DFT results

Compound & Symmetry & Case & Functional & Remark & Result & experiment \\
\hline
2H-WSe$_2$ & P6$_3$/mmc, hexagonal & - & DFT (PBE) & - & directionally averaged hole effective mass (harmonic mean) 0.835 mₑ & WSe2 (monolayer, P63/mmc): hole mass 0.45 m_e (monolayer, temperature dependence of Shubnikov-de Haas oscillation amplitude) \\
ordered AlTe$_{0.5}$Se$_{0.5}$ & - & two-dimensional structure & r2SCAN+D3(BJ) & doubtful & valence band maximum below the vacuum level 5.45 eV & - \\
NbMoCSi & P3m1, trigonal & - & PET-OMat-S (machine-learned potential) & - & G$_H$ 95.16 GPa; Hill Young's modulus E$_H$ 249.2 GPa; C$_{11}$ 286.0 GPa; C$_{12}$ 170.9 GPa; C$_{13}$ 164.2 GPa; C$_{33}$ 414.7 GPa & - \\
CoNiSi$_2$Ge$_2$ & P4/mmm, tetragonal & 2/2 superlattice & DFT (r2SCAN) & doubtful: it includes the strain energy of another functional's geometry & formation energy -0.24 eV atom⁻¹ & - \\
WSSe & - & two-dimensional structure, bilayer, 0° twist, Se at the hollow site & r2SCAN+rVV10 & doubtful & conduction band minimum below the vacuum level 4.63 eV & - \\
NiClBr & - & two-dimensional structure, two monolayers stacked with a 180° twist, chlorine above nickel & MS2 & - & computed energy gap 1.78 eV & - \\
MoSTe & - & two-dimensional structure, bilayer, 0° twist, Te at the hollow site & PBE+D3(BJ)-ATM & doubtful: the gap is so narrow that the bands may be crossed or inverted & computed energy gap 0.04 eV & - \\
InAl$_3$As$_2$P$_2$ & Amm2, orthorhombic & 3/3 superlattice & DFT (r2SCAN) & - & mean interatomic distance between phosphorus and its 4 nearest neighbouring atoms 2.432 Å & - \\
InGaAl2P4 & No. 6 & SL with (m, n) = (3, 3) & GFN1-xTB (tight binding) & - & volume per atom 22.7 Å³ per atom & - \\
InS & - & sheet, two layers, turned 180°, S over a hollow & PBE+D3(BJ) & - & valence band maximum below the vacuum level 6.09 eV & - \\
PdCl$_2$ & C2/c, monoclinic & - & rev-vdW-DF2 & - & volume per atom 23.4 Å³ per atom & PdCl2 (Pnnm): volume 23.33 Å³/atom (diffraction) \\
Zr2AlAsTe2 & P-4m2 & - & DFT (PBE) & - & formation energy -0.84 eV atom⁻¹ & - \\
GeBi$_2$Te$_4$ & - & two-dimensional structure, bilayer, 0° twist, Te over deeper-lying Te & DFT (LDA) & - & bilayer binding energy 0.285 J m-2 & - \\
PtSe$_2$ & - & two-dimensional structure, two monolayers in the same orientation, selenium above platinum & DFT (r2SCAN) & - & conduction band minimum below the vacuum level 4.62 eV & - \\
MgGeAsP & I2$_1$2$_1$2$_1$, orthorhombic & 1/1 superlattice & DFT (PBE) & - & directionally averaged hole effective mass (harmonic mean) 0.183 mₑ & - \\
TiNiCo$_2$Si$_2$ & P2$_1$/c, monoclinic & 2/2 superlattice & DFT (PBEsol) & - & mean interatomic distance between titanium and its 16 nearest neighbouring atoms 2.791 Å; mean interatomic distance between nickel and its 16 nearest neighbouring atoms 2.774 Å & - \\